We ran PBE on Ru4Ir (P-3m1) (-1% uniaxial strain along [0001]) and found that its density of states within about 0.2 eV of the Fermi level is 0.827 states/eV per atom, its energy relative to the unstrained cell is 2.634 meV/atom and its uniaxial stress, positive in tension is -5.940 GPa.

We ran RPBE on zincblende InP (F4̄3m) (uniaxial strain ∥ [111]: -1%) and found that its calculated band gap is 0.43 eV. Measurements on unstrained InP (F-43m) find a band gap of 1.35 eV (300 K).

We ran PBE+U on Na₆Ti₂CrF₁₈ (P321) and found that its energy of formation is -3.32 eV/atom.

When an isolated sheet of NbSnSe₂Te₂ is calculated with PBE, the density of states within about 0.2 eV of the Fermi level is 0.448 states/eV per atom.

When Zn₂SO₄ (P2/c) (-0.75% (001) biaxial strain) is calculated with MACE-MPA-0+D3(BJ) (machine-learned potential), the volume is 14.3 Å³/atom.

When fergusonite YNbO4 (C2/c) (+0.75% uniaxial strain along [001]) is calculated with PBEsol, the volume is 12.1 Å³/atom. Experiment gives unstrained YNbO4 (C2/c) a volume of 12.22 Å³/atom (diffraction).

When SnPtS4 (P-3m1) is calculated with MACE-MPA-0+D3(BJ) (machine-learned potential), the elastic constant C44 is 8.97 GPa and the Poisson's ratio (Hill average) is 0.298.

We ran PBE on tetragonal La₂CoO₄ (I4/mmm) (nonmagnetic calculation) (remark: doubtful) and found that its energy relative to the ferromagnetic start is 283.1 meV per Co atom.

We ran MACE-MPA-0 (machine-learned potential) on an isolated sheet of CoBrCl and found that its lowest optical phonon at the zone centre (negative if imaginary) is 68.48 cm⁻¹.

We ran LAK on PtCuAl₂ (Cm) and found that its density of states within about 0.2 eV of the Fermi level is 0.239 states/eV per atom and its mean Fermi velocity is 8.234 10⁵ m/s.

We ran PBE on RuCo (C2/m) and found that its shortest distance from Co to its first shell of neighbours is 2.521 Å and its longest distance from Co to its first shell of neighbours is 2.647 Å.

We ran r²SCAN on In₂S (Pn3̄m) and found that its energy of formation is 0.36 eV/atom.